Formula & Symmetry & System & Method & Remark & Cell volume per atom [A^3/atom] & experiment \\
\hline
Sn2GeTe3 & P-3m1, trigonal & ε_[1-100] = +1.2%, uniaxial & DFT-LDA & - & 28.4 & - \\
CoMo & Pm-3m, cubic & - & MACE-MPA-0 (machine-learned potential) & not the ground state & 13.3 & - \\
Al5AsSb4 & R3m & - & DFT (PBEsol) & - & 28.0 & - \\
Ga3P2N & Cc, monoclinic & ε_[010] = -2.4%, uniaxial & DFT (PBE) & - & 17.1 & - \\
Ru3Pt & Pmm2, orthorhombic & ε_[010] = -0.8%, uniaxial & DFT (PBEsol) & - & 13.7 & - \\
AgCd2AlTe4 & Pmm2 & - & DFT (r2SCAN) & - & 33.2 & - \\
NbTiAlC & P63mc, hexagonal & - & DFT (PBEsol) & - & 13.9 & - \\
ordered GaP0.25As0.75 & R3m, rhombohedral & - & DFT (PBE) & - & 23.0 & - \\
Li8HfO6 & R-3, rhombohedral & - & DFT (PBE) & - & 9.2 & - \\
D022 NbPd3 & I4/mmm & -1.2% biaxial strain in the (100) plane & PET-OMat-S (machine-learned potential) & - & 15.5 & unstrained NbPd3 (I4/mmm): volume = 15.01 Å³/atom (diffraction) \\
ordered Ga0.5Al0.5N & P4/mmm, tetragonal & ε_[001] = -2%, uniaxial & PET-OMAD-S (machine-learned potential) & - & 8.8 & - \\
Mg3SnO4 & Cmmm, orthorhombic & - & PBE+D3(BJ) & - & 11.5 & - \\